1. Na2AgAsS4 in I-4, No. 82: DFT-LDA volume per atom 21.5 Å³ per atom
2. BeZnTe2 in Pna2_1, No. 33: r²SCAN volume per atom 25.5 Å³ per atom
3. strontium metatantalate (SrTa2O6) in P4/mmm, No. 123: PET-OMAD-S (machine-learned potential) volume per atom 13.6 Å³ per atom; vs lab value: SrTa2O6 (Pnma): volume 13.12 Å³/atom (diffraction)
4. TaPd2In in P4/mmm, No. 123: vdW-DF-cx volume per atom 17.2 Å³ per atom
5. Zn7S5SeTe in R3m: GGA-PBEsol volume per atom 20.9 Å³ per atom
6. ScTe in P63/mmc, +0.75% biaxial strain in the (10-10) plane: r²SCAN volume per atom 25.6 Å³ per atom; vs lab value: unstrained ScTe (P63/mmc): volume 24.71 Å³/atom (293 K, diffraction)
7. TiTaCo2Al4 in Pmm2, +1.5% biaxial strain in the (010) plane: r²SCAN volume per atom 14.2 Å³ per atom
8. Fe6CoSi7 in P4/mmm, No. 123: HSE volume per atom 10.0 Å³ per atom